At the r2SCAN level, K4SeSO6 [P3m1] (-3% (0001) biaxial strain, out-of-plane dimension fixed) (remark: without LO-TO splitting) shows a highest zone-center phonon of 984 cm-1.
At the PBEsol level, RbKPdCl4 [Pmmm] shows a bulk modulus of 14 GPa.
At the r2SCAN+D3(BJ) level, Hf2VS2Se4 [P3m1] shows a density of states within about 0.2 eV of the Fermi level of 0.231 states/eV per atom, a spin polarisation near the Fermi level of 72.16 % and a largest spin moment on one atom of 1.405 μB.
According to vdW-DF-C09, HfTaC2 [P4/mmm] has a density of states within about 0.2 eV of the Fermi level of 0.265 states/eV per atom and a mean Fermi velocity of 8.031 10⁵ m/s.
At the PET-OMat-S+D3(BJ) (machine-learned potential) level, Cd2Mg2S3Se [R3m] shows a volume of 25 Å³/atom.
At the r2SCAN+SOC level, BaSi [Pnma] shows a formation energy of -0.5 eV/atom. Experimentally, BaSi (Cmcm) has a formation enthalpy of -100 kJ/mol (give or take 0.03, by Knudsen effusion).
According to BEEF-vdW, Y2Sc2Si2N [I4/mmm] has a calculated band gap of 0.0 eV.
At the M05 level, Li2CdGeSe2Te2 [Fmm2] (-1% biaxial strain parallel to (010)) shows a calculated band gap of 2.5 eV.